Computed values

Task: estimate the GGA-PBEsol result for hexagonal DyGdH6 (P-6m2) (1/1 superlattice).
Answer: net magnetization 1.47 Bohr magnetons per atom

Task: estimate the GGA-PBEsol result for tetragonal Mn3RhTi2Zr2 (P4/mmm) (4/4 superlattice) (remark: doubtful: it relaxed to a cell whose proportions differ from the given one's by over 8%).
Answer: net magnetization 0.14 Bohr magnetons per atom

Task: estimate the DFT-LDA result for orthorhombic FeNiTa3 (Cmmm) (1/1 superlattice).
Answer: net magnetization 0.24 Bohr magnetons per atom

Q: What does GGA-PBEsol give for hexagonal CrTi5 (P-62m)?
A: The net magnetization is 0.29 Bohr magnetons per atom.

Task: estimate the GGA-PBEsol result for AlB2-type CrB2 (P6/mmm).
Answer: net magnetization 0.19 Bohr magnetons per atom

Task: estimate the rev-vdW-DF2 result for trigonal Mo2Se4Te4TiV (P3m1) (2/2 superlattice).
Answer: net magnetization 0.07 Bohr magnetons per atom

Q: What does HSE give for tetragonal CuDyOSe (P4/nmm)?
A: The net magnetization is 1.25 Bohr magnetons per atom.

Q: What does v2-sregTM give for tetragonal FePtRh (I4mm) (remark: not the ground state)?
A: The net magnetization is 1.10 Bohr magnetons per atom.

Task: estimate the TM result for orthorhombic As4Ba2CrNi2W (C222) (1/1 superlattice).
Answer: net magnetization 0.36 Bohr magnetons per atom

Q: What does r²SCAN give for tetragonal Al2Co2FeHfIr2 (P-4m2)?
A: The net magnetization is 0.75 Bohr magnetons per atom.

Task: estimate the BEEF-vdW result for rhombohedral GeO2V (R-3m).
Answer: net magnetization 0.45 Bohr magnetons per atom

Q: What does TASK give for cubic Co4LuV (F-43m)?
A: The net magnetization is 1.41 Bohr magnetons per atom.

Q: What does mTASK give for monoclinic MgMnO8W2 (P2) (1/1 superlattice) (remark: not the ground state)?
A: The net magnetization is 0.42 Bohr magnetons per atom.

Task: estimate the LAK result for tetragonal Co2Fe4GeSi (P-4m2) (1/1 superlattice).
Answer: net magnetization 1.54 Bohr magnetons per atom

Task: estimate the r²SCAN result for L12 CoPt3.
Answer: net magnetization 0.78 Bohr magnetons per atom
When it is measured, the saturation moment per atom is 0.7 μB.

Q: What does PBEsol+SOC give for rhombohedral NaS2Tm (R-3m)?
A: The net magnetization is 0.44 Bohr magnetons per atom.

Q: What does r²SCAN give for tetragonal Co3Ir4Ni3 (P4/mmm) (1/1 superlattice) (remark: doubtful)?
A: The net magnetization is 0.82 Bohr magnetons per atom.

Q: What does HSE12s give for tetragonal As2Eu4O (I4/mmm)?
A: The net magnetization is 4.00 Bohr magnetons per atom.

Q: What does TASK give for tetragonal Co4Fe (I4/m)?
A: The net magnetization is 2.01 Bohr magnetons per atom.
In the lab, Fe0.2Co0.8 (alloy) shows a saturation moment per atom of 1.95 μB.

Task: estimate the GGA-PBEsol result for cubic CoGaMn2 (F-43m) (remark: doubtful).
Answer: net magnetization 0.50 Bohr magnetons per atom
In experiments on CoGaMn2 (F-43m), the net moment is 0.512 μB/atom (at 2 K, by magnetometry, on a single crystal).

Task: estimate the r²SCAN result for Fe2RuRhPt2 (P4mm) (1 + 1 superlattice) (remark: not the ground state).
Answer: net magnetization 1.20 Bohr magnetons per atom

Q: What does GGA-PBEsol give for O2V(R)?
A: The net magnetization is 0.33 Bohr magnetons per atom.

Q: What does OFR2 give for orthorhombic AlGaNi2Pd2Pt2 (Pmmm) (1/1 superlattice)?
A: The net magnetization is 0.17 Bohr magnetons per atom.

Task: estimate the GGA-PBEsol result for tetragonal CoMo2Ni (I4/mmm).
Answer: net magnetization 0.12 Bohr magnetons per atom